* SnPb$_6$Te$_7$ (R$\bar{3}$m): PBEsol calculated electronic band gap 0.5 eV
* CSi$_3$ (P$\bar{4}$m2): HSE06 calculated electronic band gap 0.0 eV
* orpiment (arsenious sulfide) (P2$_1$/c): optB86b-vdW calculated electronic band gap 1.9 eV; vs expt.: band gap 2.6 eV (orpiment, approximate)
* VTaB$_4$ (Immm): r²SCAN calculated electronic band gap 0.0 eV
* SnAg2STeSe (No. 9): PBEsol+D3(BJ) calculated electronic band gap 0.0 eV
* magnesium metagermanate ilmenite, -3% strain along [0001], no Poisson relaxation: r²SCAN calculated electronic band gap 5.0 eV; vs expt.: unstrained MgGeO3 (Pbca): optical gap 5.68 eV (polycrystal, 295 K, diffuse reflectance)
* Bi$_2$Mg$_2$Ca (P$\bar{3}$m1), biaxial ε$_∥$ = +0.75%, (0001) plane: HSE06 calculated electronic band gap 1.0 eV
* NbO-type tungsten mononitride, biaxial ε$_∥$ = -2%, (001) plane: LAK calculated electronic band gap 0.0 eV
* divanadium trisulfide (V$_2$S$_3$) (R$\bar{3}$c): HSE06 calculated electronic band gap 0.0 eV
* TiHfTe$_4$ (P2/m), at 3 GPa: HSE06+D3(BJ) calculated electronic band gap 0.0 eV
* SnHg3Se2Te2 (Fmm2): M06-SX calculated electronic band gap 0.0 eV
* HfGeO4 (I41/amd): DD-PBE0 calculated electronic band gap 7.0 eV
* BeAg2SnTeSe3 (P1): SOGGA calculated electronic band gap 0.3 eV
* CoCr$_2$ (Fd$\bar{3}$m), biaxial ε$_∥$ = -1%, (111) plane: PBEsol calculated electronic band gap 0.0 eV
* Be2ZnHgS4 (P-42m), +1% biaxial strain in the (001) plane: HSE06 calculated electronic band gap 3.0 eV
* Mo2AlRh (Cmmm): HISS calculated electronic band gap 0.0 eV